First-principles data

With r2SCAN meta-GGA, we obtain for AgTiS2 in P63/mmc a K0 of 78 GPa.

Calculations on In3 Li3 Pd1 Pt3 Sn1 Ti4 in Cm with r2SCAN+rVV10 yield a K0 of 136 GPa.

With r2SCAN meta-GGA, we obtain for LaTiTaO6 in P312 a K0 of 150 GPa.

Calculations on Ga1 O7 Sb1 Sc1 Y1 in Ima2 with r2SCAN meta-GGA yield a K0 of 159 GPa.

With r2SCAN+rVV10, we obtain for Mo1 Ru1 Si1 in F-43m a K0 of 231 GPa.

With r2SCAN meta-GGA, we obtain for In3 Ni1 Rh1 Ru1 Zr3 in P-6 a K0 of 135 GPa.

With r2SCAN meta-GGA, we obtain for Ga1 O3 Sc1 in C2/m a K0 of 160 GPa.

With r2SCAN+rVV10, we obtain for orthorhombic MoTe2 a K0 of 40 GPa. In the lab, MoTe2 (P63/mmc) shows a bulk modulus of 39.41 GPa (powder, synchrotron X-ray diffraction in a diamond anvil cell).

Calculations on O6 Pt2 V1 in C2/m with r2SCAN+U yield a K0 of 184 GPa.

With r2SCAN meta-GGA, we obtain for Al1 Mo1 O4 in C2/m a K0 of 257 GPa.

With r2SCAN+rVV10, we obtain for K2ZnSnTe4 in I-42m a K0 of 22 GPa.

Calculations on Nb5C4N in R3m with r2SCAN meta-GGA yield a K0 of 312 GPa.

With r2SCAN+U, we obtain for Cu2 O4 Pd1 in Imma a K0 of 162 GPa.

Calculations on B6 Na1 Si1 in Cmce with r2SCAN+rVV10 yield a K0 of 160 GPa.

Calculations on B1 H1 O2 in P1 with r2SCAN meta-GGA yield a K0 of 72 GPa.

With r2SCAN meta-GGA, we obtain for Ge1 Si4 Sr1 in P-3m1 a K0 of 72 GPa.